First-principles data

compound  symmetry  system  functional  remark  calculated electronic band gap [eV]  experiment
Zn2Si2SbAs3  C2  -  GGA-PBEsol  -  0.62  -
InAl2N3  P3m1  -3% uniaxial strain along [0001]  GGA-PBEsol  -  1.35  -
tetragonal Ti3MoRu2  P4/mmm  -  TM  -  0.00  -
Zr2Pt2GePb  R3m  -  B3PW91  -  1.69  -
SnI3  C2/m  -  HSE06+D3  -  2.56  -
tetragonal TbCo2B2  I4/mmm  -  HSE06  not the ground state  0.00  -
MgHg2BeZn2S6  Cm  -  PBEsol+D3(BJ)  -  1.13  -
TaNb3N4O4  Cm  -  DD-r2SCANH  -  2.96  -
monoclinic SrMg3SnN4  Cm  +2.25% (001) biaxial strain, out-of-plane dimension fixed  DD-r2SCANH  -  2.47  -
cubic Pb7SnTe8  Fm-3m  -  HSE06  -  0.77  -
cubic MnGa4  Im-3m  under 2 GPa pressure  rSCAN  -  0.00  MnGa4 (Im-3m) at ambient pressure: band gap = 0 eV (a metal, no gap)
In2Al3P2As3  R3m  -  HSE06  -  1.60  -
cubic ordered K1.25Li0.75O  P-43m  -  GW (G0W0@r2SCAN)  -  3.62  -
MgSnSe2  P-3m1  -  N12-SX  -  0.68  -
wurtzite BeO  P63mc  -  mBJ  -  9.61  band gap = 10.6 eV
rhombohedral PdPbF6  R-3m  -  HSE06  -  3.27  -
trigonal MgZn3Se2Te2  P3m1  under 8 GPa pressure  mTASK  -  2.60  -
tetragonal Ag4Cu  I4/mmm  -  HSE06  -  0.00  -
rhombohedral CdZn3SeTe3  R3m  under 2 GPa pressure  HSE06  -  1.90  -
rhombohedral Sc2RhZn3  R-3m  -  LDA  -  0.00  -
tetragonal Zr3Pd4Bi4  I-42m  -  r2SCAN+SOC  -  0.45  -
trigonal In4Al2As3Sb3  P3m1  -  r²SCAN  -  0.00  -
trigonal ordered Hg0.25Zn0.75S  P3m1  -  DD-RSH-CAM  -  2.40  -
stannite CCdTS  I-42m  +2.4% strain along [001], no Poisson relaxation  PBE0  -  1.84  unstrained Cu2CdSnS4 (tetragonal, I-42m): band gap = 1.39 eV